formula	symmetry	system	experimental value	functional	remark	result
hexagonal bismuth monophosphide	P63mc	-	-	MACE-MPA-0 (machine-learned potential)	-	formation energy 0.23 eV per atom
orthorhombic ordered Sn0.5Ge0.5O2	Cmmm	biaxial ε∥ = +1.5%, (010) plane	-	CHGNet 0.3.0 (machine-learned potential)	-	lowest optical phonon at the zone centre (negative if imaginary) 110.1 cm⁻¹
orthorhombic Sr2HfPbO6	Pmm2	-	-	DFT (PBE)	-	mean electron effective mass 0.25 electron masses
orthorhombic CsPbBr2I	Amm2	-1.5% [100] uniaxial strain	-	DFT (PBEsol)	-	theoretical band gap 1.53 eV
orthorhombic ordered Ga0.5Al0.5P0.25As0.75	Amm2	-	-	GFN1-xTB (tight binding)	-	volume 22.5 Å³ per atom
InGaSeTe	R3m	-	-	RPBE+D3	-	mean electron effective mass 0.08 electron masses
monoclinic YInSc5N7	Cm	biaxial ε∥ = +1%, (001) plane	-	DFT (PBE)	-	volume 12.4 Å³ per atom
trigonal Bi2Se	P-3m1	biaxial ε∥ = +3%, (10-10) plane	-	revPBE	doubtful	density of states within about 0.4 eV of the Fermi level 0.456 states/eV per atom
rhombohedral Li2NiMn3O8	R-3m	-	-	HSE06 hybrid DFT	not the ground state	theoretical band gap 2.11 eV
monoclinic Cu2PbO2	C2/c	-	band gap = 1.7 eV (powder, optical measurement)	DFT (PBE)	-	theoretical band gap 0.50 eV
B3 aluminium antimonide	-	P = 4.5 GPa	AlSb (F-43m) at ambient pressure: volume = 28.86 Å³/atom (diffraction)	DFT-LDA	-	volume 26.9 Å³ per atom
tetragonal K3TaO8	I-42m	-	-	DFT (PBEsol)	-	theoretical smallest direct gap 3.322 eV
orthorhombic Mo3ReS8	Pmm2	biaxial ε∥ = -2%, (010) plane	-	GFN1-xTB (tight binding)	doubtful: it relaxed to a cell whose proportions differ from the given one's by over 8%	volume 17.1 Å³ per atom
SnN	Fm-3m	-	-	DFT-LDA	-	volume 13.9 Å³ per atom
trigonal AgInAu2Sn	P3m1	+2.4% biaxial (10-10) strain at constant perpendicular cell length	-	DFT (PBE)	-	theoretical band gap 0.00 eV
triclinic LiBiV4O12	P-1	P = 5 GPa	-	r2SCAN meta-GGA	-	theoretical band gap 1.59 eV